GaAl4As5 in Cm, No. 8, (010) surface plane, 4.0 Å film / r²SCAN / calculated band gap 2.2 eV
Mg3Zn2O5 in C2/m, No. 12 / PBE+D3 (remark: doubtful: it includes the strain energy of another functional's geometry) / ΔE_f -2.1 eV atom⁻¹
GeSc2Se2Te2 in Imm2, No. 44 / SevenNet-0 (machine-learned potential) / mean atomic volume 27 A^3/atom
HfTiZr2O8 in P-1, No. 2 / LDA / directional harmonic mean hole mass ⟨1/m_h*⟩⁻¹ 2.155 mₑ
B4N2PAs in P3m1, No. 156 / PBE / unit-cell parameter a 2.954 Å / length of lattice vector c 9.912 Å / mass per unit volume 3.927 g/cc / ⟨d_NN⟩ 1.716 Å / closest atom–atom distance 1.578 Å
SnSi3CGe3 in Cm, No. 8, (010) surface plane, 5.8 Å film / PBE / work function Φ 5.0 eV
wurtzite zinc sulfide in P6_3mc, No. 186, (11-20) surface plane, 5.8 Å film / PBE+D3 / EA 3.5 eV [experimental value: ZnS (cubic, F-43m): electron affinity 3.9 eV (298 K)]
LaSbTe in P4/nmm, No. 129, (100) surface plane, 8.8 Å film / PBE / ⟨d_NN⟩ 3.073 Å / film thickness measured between the outermost atomic centers 7.349 Å / closest atom–atom distance 2.961 Å
PtPdGeSi in P2_1/m, No. 11, Bi substituting for Ge (BiGe), 1 in 8 / PET-MAD-S 1.6 (machine-learned potential) / ΔE_sub 1.1 eV
Sn2GeSi5 in Cmm2, No. 35, Ga substituting for Si (GaSi) (site 3 of 3), 1 in 20 / PBEsol / unit-cell parameter a 8.062 Å / b 8.111 Å / length of lattice vector c 5.793 Å / average distance from the dopant site to its 4 nearest neighbors 2.506 Å / relative change in mean atomic volume 0.406 %
AlSc2InN4 in I4/mmm, No. 139, S substituting for N (SN) (next to 1 Al, 1 In and 4 Sc), 1 in 16 / PBE / calculated largest energy gap near the Fermi level 0.536 eV / calculated gap between the highest occupied and lowest unoccupied levels 0.000 eV
Ni2GeSi in Pmn2_1, No. 31, (100) surface plane, 6.8 Å film / RPBE / work function Φ 4.5 eV
GaSe in P-6m2, sheet, 2 layers / PBE0@PBE / calculated band gap 2.9 eV [experimental value: GaSe (monolayer, P-6m2): band gap 3.5 eV (monolayer, film, scanning tunnelling spectroscopy)]
H2NiO2 in P-3m1, No. 164, atomically thin sheet, 1 layer / rev-vdW-DF2 / net spin moment 0.4 Bohr magnetons per atom
Heusler ScCu2In in Fm-3m, No. 225, Cd substituting for In (CdIn), 1 in 8 / r²SCAN / average DOS within approximately ±0.4 eV of the Fermi level 0.367 states/eV per atom
NiFe in R-3m, No. 166, (11-20) surface plane, 4.9 Å film / PBEsol / average DOS within approximately ±0.2 eV of the Fermi level 1.052 states/eV per atom / spin polarisation near the Fermi level -63.53 % / largest local spin magnetic moment μ_spin 2.922 Bohr magnetons
HgZn7S6Te2 in P3m1, No. 156, neutral Te antisite on the S site (TeS) (site 2 of 6), 48-atom cell, from the pure elements / PBEsol / ΔE_f 0.6 eV
WTaO4 in P-421m, (100) surface, 7.5 Å film / PBE / surface energy σ 1.2 J/m2
NaLiTaNbO6 in R3 / PBE / mass per unit volume 5.306 g/cc / ⟨d_NN⟩ 1.976 Å / unit-cell parameter a 5.324 Å / length of lattice vector c 15.29 Å / mean interatomic distance between niobium and its 3 nearest neighbouring atoms 1.894 Å / mean interatomic distance between tantalum and its 3 nearest neighbouring atoms 1.929 Å
In3AsSb2 in P-3m1, No. 164, (10-10) surface plane, 3.5 Å film / PBEsol / surface energy σ 0.5 J/m2
CuGaS2 in Pmn21, (100) surface, 7.5 Å film / PW91 (remark: doubtful: it includes the strain energy of another functional's geometry) / surface energy σ 0.4 J/m2
CsRb2Sn3I9 in P-3m1, No. 164 / PBE / directional harmonic mean hole mass ⟨1/m_h*⟩⁻¹ 0.044 mₑ
GaAl in R-3m / vdW-DF-cx / average DOS within approximately ±0.4 eV of the Fermi level 0.405 states/eV per atom
Si3CO8 in C2, No. 5 / MACE-MPA-0 (machine-learned potential) / bulk modulus B 33 GPa
Cu2TeSe in P-6m2, No. 187, (11-20) surface plane, 6.1 Å film / PBEsol (remark: doubtful: it includes the strain energy of another functional's geometry) / surface energy σ 0.7 J/m2
C54-titanium disilicide, Hf substituting for Ti (HfTi), 1 in 12 / PET-OMat-S (machine-learned potential) / ΔE_sub 0.5 eV
CoPt2NiSi2 in R3m / MACE-MPA-0 (machine-learned potential) / mean atomic volume 14 A^3/atom
NbSe2 (niobium diselenide) in P6_3/mmc, No. 194, atomically thin sheet, 3 layers / r²SCAN / average DOS within approximately ±0.2 eV of the Fermi level 0.619 states/eV per atom
Li2PNO2 in Cmc2_1, No. 36, neutral interstitial N (N_i), 48-atom cell / r²SCAN / calculated largest energy gap near the Fermi level 3.794 eV / calculated gap between the highest occupied and lowest unoccupied levels 1.519 eV
Pb2ZrTiO6 (PZT 50/50) in Amm2, No. 38, (010) surface plane, 12.0 Å film / LDA / calculated band gap 2.4 eV
TaWMo2S8 in P3m1, No. 156 / rev-vdW-DF2 / ΔE_f -1.0 eV atom⁻¹
WMo2 in Fmmm, No. 69, (001) surface plane, 13.3 Å film / PBE / average DOS within approximately ±0.2 eV of the Fermi level 0.763 states/eV per atom